Computed values

According to DFT (PBEsol), Cd2Gd (space group Fd-3m) has a volume of 23.5 Å³/atom.

At the DFT (PBEsol) level, Sn2Ge5Te7 (space group R-3m, #166) shows a volume of 27.2 Å³/atom.

At the DD-r2SCANH level, C4H9NO2Se (space group P-1, #2) (-1% uniaxial strain along [010]) shows a theoretical smallest direct gap of 6.967 eV.

At the hybrid DFT (HSE06) level, GeTiO3 (space group P4mm, #99) shows a theoretical band gap of 2.88 eV.

At the DFT (PBEsol) level, Li2CdSiS2Se2 (space group Cc, #9) (-1.5% biaxial strain in the (001) plane) shows a volume of 21.3 Å³/atom.

At the B3LYP level, vanadyl difluoride (space group Imm2, #44) (spins parallel) shows a largest spin moment on one atom of 1.064 μB.

At the B3LYP level, Zn3InAlSe6 (space group R3, #146) (+3% biaxial strain in the (0001) plane) shows a theoretical smallest direct gap of 2.382 eV and a median energy of the optical transitions of 6.450 eV.

According to vdW-DF-C09, γ-magnesium hydride (space group Pbcn, #60) has a volume of 10.0 Å³/atom. As measured, MgH2 (P42/mnm) has a volume of 10.27 Å³/atom (diffraction).